DFT results

* V-Mo-Mn compound V₅MoMn₄ [P4/mmm]: r2SCAN+rVV10 volume 12 Å3/atom
* Pt-Zn-Sn compound Pt₉ZnSn₂ [P4/mmm], neutral Zn_Pt center (site 3 of 4), 24-site supercell: DFT (PBEsol) N(E) within ~0.4 eV of E_F 0.435 states/eV per atom
* La4PdPSeS [P2/m]: HISS incompressibility 74 GPa
* Mg-Ti compound MgTi₅ [P6̄m2], (112̄0)-oriented surface, 5.8 Å thick film: DFT (PBEsol) surface formation energy 1.8 J m-2
* TlCdBr3 [Pnma]: DFT (PBEsol) volume 29 Å3/atom; vs observed: volume = 29.86 Å³/atom (diffraction)
* ZrCd [P4/nmm], (110) surface, 6.5 Å film: HISS calculated VBM–CBM gap 0.0 eV
* Ir-In-Al compound Ir₃InAl₂ [P4/mmm], neutral Ir_Al center, 24 atoms per supercell, pure elements as reference: hybrid DFT (HSE06) (remark: doubtful: it includes the strain energy of another functional's geometry) E_f 3.8 eV
* yttrium palladium arsenide YPdAs [Pnma]: PET-OMAD-S (machine-learned potential) (remark: without LO-TO splitting) highest optical phonon frequency at Γ 219 cm^-1